Calculated properties

Crystal, Symmetry, System, observed, Theory, Remark, Result
tetragonal AuMgCu2, P4/mmm, same cell size and shape as AuAgCu2, -, DFT (r2SCAN), -, "density of states N(E) averaged over approximately EF ± 0.2 eV 0.306 states/eV per atom; avg. Fermi velocity vF 9.922 10⁵ m/s; direction-averaged ωp 8.365 eV; ħω_p,ab 8.461 eV; c-axis Drude plasma frequency 8.169 eV; ρ0λ averaged over transport directions 7.976 10⁻¹⁶ Ω m²"
epsilon-MoO3, -, "+4.5% (001) biaxial strain, out-of-plane dimension fixed", -, rVV10, -, lowest optical phonon frequency at Γ (imaginary shown as negative) 90.66 cm⁻¹
cubic Mg4Sc3Ag, Im-3m, -, -, SCAN, doubtful: it includes the strain energy of another functional's geometry, enthalpy of formation -0.1 eV per atom
HfGeO4, Cmmm, -, -, DFT (r2SCAN), -, transverse acoustic velocity vT in polycrystalline form 3.964 km s⁻¹; θD from the mean sound velocity 593.0 K
rhombohedral Cd2Hg2Zn3Te7, R3m, -, -, hybrid DFT (HSE06), without LO-TO splitting, top zone-centre optical mode 190 cm⁻¹
HfZrO4, Pc, "+1% biaxial strain in the (001) plane, other dimensions held", -, hybrid DFT (HSE06), -, computed direct band gap 5.799 eV
hexagonal Cu3Sn, P63/mmc, "biaxial ε∥ = -1.5%, (11-20) plane", "unstrained Cu3Sn (Cmcm): band gap 0 eV (metallic, no gap)", hybrid DFT (HSE06), -, computed band-gap energy 0.0 eV
orthorhombic V4CN3, Pmm2, same cell size and shape as Ta4CN3, -, LAK, -, density of states N(E) averaged over approximately EF ± 0.2 eV 0.746 states/eV per atom
cubic Ta3Te, Pm-3n, -, -, hybrid DFT (HSE06), -, enthalpy of formation 0.0 eV per atom
cubic Ca2AlTaO6, Fm-3m, -, -, r2SCAN+D3(BJ), -, directionally averaged hole effective mass (harmonic mean) 1.137 m_e; highest zone-center phonon frequency of the computed cell 936.9 cm⁻¹
tetragonal SrLaTi2O6, I-42m, -, -, DFT (r2SCAN), -, enthalpy of formation -3.5 eV per atom
ZrSi2-type HfGe2, -, -, "band gap 0 eV (a metal, no gap)", HSEsol+SOC, -, computed band-gap energy 0.0 eV
trigonal CsRb3K2As2, P3m1, "+2% strain along the [0001] axis, no transverse cell relaxation", -, DFT (r2SCAN), -, strain energy Es 1.195 meV atom⁻¹; tension-positive uniaxial stress 0.437 GPa
monoclinic Hf2TiN2, C2/m, -, -, DFT (r2SCAN), -, atomic volume 13 Å3/atom
orthorhombic W4MoC5, Amm2, -, -, hybrid DFT (HSE06), -, atomic volume 10 Å3/atom
cubic RhPtAl2, Fm-3m, -, -, r2SCAN+SOC, -, density of states N(E) averaged over approximately EF ± 0.2 eV 0.623 states/eV per atom; avg. Fermi velocity vF 4.829 10⁵ m/s; total-energy difference E − E_I4/mmm 30.28 meV atom⁻¹
monoclinic Cd4Hg2Se2Te3S, C2, -, -, r2SCAN+D3(BJ), -, directionally averaged hole effective mass (harmonic mean) 0.146 m_e; enthalpy of mixing ΔH_mix from the Imm2 end members Cd2HgSeTe2 and Cd2HgSeS2 16.15 meV atom⁻¹
ZnSn3O4, Pmm2, -, -, vdW-DF-C09, -, computed direct band gap 1.711 eV
K2TaNbO6, Cm, -, -, SOGGA, -, computed direct band gap 2.174 eV
tetragonal TiZrGe, I4/mmm, -, -, MACE-MPA-0 (machine-learned potential), without LO-TO splitting, top zone-centre optical mode 235 cm⁻¹
NaLaVO4, P4/nmm, -2.25% uniaxial strain along [001], -, SevenNet-0 (machine-learned potential), not the ground state; without LO-TO splitting, top zone-centre optical mode 883 cm⁻¹
tetragonal IrCuZnSn, I-4m2, -, -, PET-OMAD-S (machine-learned potential), -, incompressibility 162 GPa
orthorhombic Nb3TiC4, Cmmm, -, -, optB86b-vdW, -, atomic volume 11 Å3/atom
A15 Ti3Pd, -, -, -, DFT (r2SCAN), -, atomic volume 16 Å3/atom
tetragonal Ta2Nb2GeSi, P4mm, same cell size and shape as Ta2Zr2GeSi, -, hybrid DFT (HSE06), without LO-TO splitting, top zone-centre optical mode 360 cm⁻¹
Sc2CoAg, P4/mmm, at 3 GPa, -, DFT (LDA), -, net spin moment 0.1 μ_B/atom
orthorhombic Rb3AgF4, Immm, -, -, DFT-PBEsol, -, enthalpy of formation -2.2 eV per atom
cubic Ti3Cu, Pm-3n, -, -, DFT-PBEsol, -, lowest optical phonon frequency at Γ (imaginary shown as negative) 131.7 cm⁻¹; λe-ph 0.620; electron mean free path at room temperature 2.356 nm
NiSn, Cmcm, -, -, hybrid DFT (HSE06), -, lowest optical phonon frequency at Γ (imaginary shown as negative) 94.64 cm⁻¹
trigonal BaMgAg2V2O8, P-3, "+2.25% strain along the [1-100] axis, no transverse cell relaxation", -, HSE12s, -, lowest optical phonon frequency at Γ (imaginary shown as negative) 36.80 cm⁻¹
cubic Mg3PCl3, Pm-3m, -, -, DFT-PBEsol, doubtful, directionally averaged hole effective mass (harmonic mean) 0.655 m_e
orthorhombic Sr2CdBi2, Cmc21, -, -, LDA+U, doubtful: the gap is so narrow that the bands may be crossed or inverted, computed band-gap energy 0.0 eV